Compound & Symmetry & Case & Method & Remark & Result & lab value \\
\hline
Mn$_2$V$_6$Ti (100) surface & C2/m, No. 12 & 17.6 Å thick film & r2SCAN meta-GGA & - & mean distance to the nearest neighbour 2.438 Å; distance between the film's outermost nuclei 16.31 Å; shortest distance between two atoms 2.224 Å & - \\
Ga$_2$ZnY$_9$ & Cmmm, No. 65 & - & r2SCAN meta-GGA & - & volume 28 Å³ per atom & - \\
Ba$_2$SiO$_2$S$_2$ & P2$_1$/m, No. 11 & - & MACE-MPA-0+D3(BJ) (machine-learned potential) & without LO-TO splitting & top optical phonon 880 cm⁻¹ & - \\
Cu$_2$GeTeSe$_2$ & Cmc2$_1$, No. 36 & - & r2SCAN meta-GGA & - & median energy of the optical transitions 2.451 eV; energy of mixing from Cu2GeSe3 and Cu2GeTe3 in the Cmc21 structure 2.167 meV/atom & - \\
Nb$_2$HfB$_4$ (100) surface & Immm, No. 71 & 7.9 Å thick film & r2SCAN meta-GGA & - & density of states within about 0.2 eV of the Fermi level 0.274 states/eV per atom & - \\
Zn$_3$Au$_3$Ca & - & slab cut parallel to the (0001) plane, approximately 10 Å thick, indexed in the ordered unit cell, with La on the outermost Ca sites & HSE03 & doubtful & density of states within about 0.2 eV of the Fermi level 0.278 states/eV per atom & - \\
HfSnGe$_2$O$_7$ & C2, No. 5 & neutral Ge monovacancy (VGe), supercell of 33 atoms & DD-r²SCANH & - & theoretical widest gap near the Fermi level 3.994 eV; theoretical gap between filled and empty levels 3.994 eV & - \\
PtIr & P4/nmm, No. 129 & Cu replacing Ir (CuIr), on 1 of 16 sublattice sites & r²SCAN+SOC & doubtful: the average over energy may be far from the value at the Fermi level itself, and can even change the other way & density of states within about 0.4 eV of the Fermi level 1.053 states/eV per atom & - \\
InNiIrSc & F-43m, No. 216 & - & r2SCAN meta-GGA & - & density of states within about 0.4 eV of the Fermi level 0.571 states/eV per atom & - \\
Co$_3$Si$_2$ & C2/m, No. 12 & - & r2SCAN meta-GGA & - & lattice constant a 6.468 Å; lattice constant b 3.737 Å; lattice constant c 4.657 Å; density 6.875 g/cm³; mean distance to the nearest neighbour 2.267 Å; mean distance from Si to its 8 nearest neighbours 2.301 Å & - \\
CrRu5 & Cm & neutral Ru vacancy (site 2 of 5), 36-atom cell, Cr-rich & DFT (PBEsol) & - & defect formation energy 2.9 eV & - \\
VHf$_5$C$_2$N$_4$ & P3m1, No. 156 & neutral N monovacancy ($\mathrm{v_{N}}$) (site 3 of 4), 48-atom cell, chemical potentials of the pure elements & r²SCAN+D3(BJ)-ATM & doubtful: it includes the strain energy of another functional's geometry & defect formation energy 3.5 eV & - \\
Cr2Rh5 & C2/c & - & r2SCAN meta-GGA & - & energy of formation 0.0 eV per atom & - \\
GaPtSi (101) surface & P4/nmm, No. 129 & 10.1 Å thick film & rev-vdW-DF2 & doubtful & density of states within about 0.2 eV of the Fermi level 0.468 states/eV per atom & - \\
V$_2$Ba$_3$O$_8$ & R-3m, No. 166 & Hf replacing vanadium ($\mathrm{Hf_{V}}$), on 1 of 4 sublattice sites & HSE06 hybrid DFT & - & theoretical widest gap near the Fermi level 3.606 eV; theoretical gap between filled and empty levels 1.558 eV; net spin moment of the cell 1 μB; largest spin moment on one atom 0.432 μB & undoped V2Ba3O8 (R-3m): band gap 3.8 eV (powder, diffuse reflectance) \\
InCo$_2$Y$_2$ & P4/mbm, No. 127 & - & PBEsol+SOC & doubtful & net moment 0.1 μB per atom & - \\